First-principles data

## TiTaC₂ [R3̄m]
Eliashberg theory (on r2SCAN's linear response, with PBEsol's spin-orbit correction) results
coherence length without defects in r2SCAN, with any correction for spin-orbit coupling: 213 nm
product of λ and the phonons' mean square energy in r2SCAN, with any correction for spin-orbit coupling: 1245 meV²
logarithmic mean energy of the phonons that couple: 33.8 meV

## Ca₆Zn₂In [P6̄2m]
r2SCAN+rVV10 results
ratio of the second-greatest to the greatest of the three principal plasma energies: 0.49
share of sunlight that a flat surface absorbs: 36 %
transmittance of daylight through a film 10 nm thick: 40 %
plasmonic quality −ε1/ε2 at 633 nm: 0.74
reflectance at 633 nm: 61 %
contrast of the reflectance between polarisations at 633 nm: 24 points

## Y2HgTe [Cmcm]
DFT (r2SCAN) results
net moment: 0.0 μB/atom

## KNb₃O₈ [P2₁/c]
hybrid DFT (HSE06) results
calculated band gap: 4.6 eV
observed: KNb3O8 (Cmcm): band gap = 3.7 eV (powder)